{"compound": "NbW2MoS8", "space_group": "Pmm2", "system": "+3% biaxial strain in the (010) plane, other dimensions held", "method": "r2SCAN+D3(BJ)", "mean nearest-neighbour distance [Å]": 2.434, "minimum first-shell coordination distance d_min of S [Å]": 2.421, "distance from S to its farthest first-shell neighbor [Å]": 2.475}
{"compound": "MoN", "space_group": "I4/mmm", "measured": "MoN (phase not stated): formation enthalpy -17 kcal/mol", "method": "optB88-vdW", "formation energy per atom [eV/atom]": -0.54}
{"compound": "CdCuAl₄O₈", "space_group": "F-43m", "system": "+2% biaxial strain in the (001) plane, other dimensions held", "method": "vdW-DF", "highest spin moment of any atom [μB]": 0.574}
{"compound": "Pb₃Ti₂SnO₉", "space_group": "Cm", "method": "DFT-PBE", "remark": "doubtful", "electron effective mass [m₀]": 0.90}
{"compound": "TaNbO₅", "space_group": "Cm", "method": "rSCAN", "m_h* (harmonic average over directions) [m₀]": 2.151}
{"compound": "cuprite (Cu₂O)", "system": "+1.6% biaxial strain in the (001) plane", "measured": "unstrained Cu2O (Pn-3m): volume 12.97 Å³/atom (diffraction)", "method": "RPBE", "V/N [Å^3/atom]": 13.9}
{"compound": "cubic perovskite CaMnO₃", "system": "at 2.5 GPa", "method": "DFT-PBEsol", "net magnetization [μ_B/atom]": 0.00}
{"compound": "ZrTaTi₂Si₄", "space_group": "Pmmm", "method": "PET-MAD-S 1.6 (machine-learned potential)", "V/N [Å^3/atom]": 15.7}
{"compound": "TaTiRe2", "space_group": "P2/m", "method": "rev-vdW-DF2", "remark": "doubtful: it includes the strain energy of another functional's geometry", "formation energy per atom [eV/atom]": -0.29}
{"compound": "MnFeNi₆", "space_group": "P4/mmm", "system": "-0.5% biaxial strain in the (001) plane", "method": "SCAN", "net magnetization [μ_B/atom]": 1.35}
{"compound": "TiNbAl6", "space_group": "C2/m", "method": "DFT (LDA)", "cell parameter a [Å]": 9.334, "unit-cell parameter b [Å]": 3.786, "unit-cell parameter c [Å]": 7.579, "mass density [g/cc]": 4.109, "mean nearest-neighbour distance [Å]": 2.673, "conventional unit-cell parameter β [degrees]": 114.0}
{"compound": "CdZn₂STe₂", "space_group": "Cm", "method": "DFT (r2SCAN)", "V/N [Å^3/atom]": 27.2}